DFT results

According to PBE0, neodymium oxide bromide (space group Cmme) has a maximum local spin moment of 2.837 μB.
At the PBE+U level, Mn₂SWO₇ (space group P2₁) shows a maximum local spin moment of 4.630 μB.
At the DFT (PBEsol) level, La₂CrAlO₆ (space group R3̄) shows a maximum local spin moment of 2.583 μB and a hole effective mass (harmonic mean over directions) of 2.681 mₑ.
At the DFT (PBE) level, Pd₂NiCu₂ (space group P4/mmm) shows a maximum local spin moment of 0.640 μB.
When AgCrSe2 (R3m) is measured, the ordered moment is 2.55 μB (for Cr, powder neutron diffraction). At the PBE+U level, silver chromium diselenide (space group R3m) shows a maximum local spin moment of 3.398 μB.
According to DFT-LDA, ordered MnHf₀.₅Ti₀.₅O₃ (space group R3) has a maximum local spin moment of 4.368 μB.
As measured, NiCl2 (R-3m) at ambient pressure has an ordered moment of 2.11 μB (for Ni). At the DFT-LDA level, CdCl2-type nickelous chloride (at 3 GPa) shows a maximum local spin moment of 1.403 μB.
At the r2SCAN meta-GGA level, Na₂Co₃PdO₆ (space group C2/m) shows a maximum local spin moment of 2.580 μB.